Computed values

Na2TiF6 [P-62m]; r²SCAN (remark: without LO-TO splitting); top optical phonon 519 cm-1
Co3Fe2Mn [P4/mmm], (110) plane strained biaxially by +1.2%; MACE-MPA-0 (machine-learned potential) (remark: without LO-TO splitting); top optical phonon 254 cm-1
NaAsS2 [C2/c]; PET-MAD-S 1.6 (machine-learned potential) (remark: without LO-TO splitting); top optical phonon 361 cm-1
PbZn4SeTe4 [R3m]; GGA-PBEsol (remark: without LO-TO splitting); top optical phonon 205 cm-1
CdSnS2 [R-3m], on the lattice of PbSnS2; PET-OMat-S (machine-learned potential) (remark: without LO-TO splitting); top optical phonon 193 cm-1
H2InBr5 [P1], on the lattice of H2GaBr5; PET-OMat-S+D3(BJ) (machine-learned potential) (remark: without LO-TO splitting); top optical phonon 2239 cm-1
pyrite-type PbO2 [Pa-3]; LDA (remark: without LO-TO splitting); top optical phonon 562 cm-1; vs lab value: PbO2 (P42/mnm): highest zone-centre phonon = 653 cm⁻¹ (Raman)
Zr2TiS3Se3 [R3]; rVV10 (remark: without LO-TO splitting); top optical phonon 308 cm-1
In2AlNAs2 [Cm]; GGA-PBEsol (remark: without LO-TO splitting); top optical phonon 665 cm-1
ZnLuLi [P-62m]; r²SCAN (remark: without LO-TO splitting); top optical phonon 411 cm-1
arsenopyrite-type RuSbS; PET-OMAD-S (machine-learned potential) (remark: without LO-TO splitting); top optical phonon 418 cm-1
SbNTe [P21/c], (001) plane strained biaxially by +2%; HSE06+D3(BJ) (remark: without LO-TO splitting); top optical phonon 2463 cm-1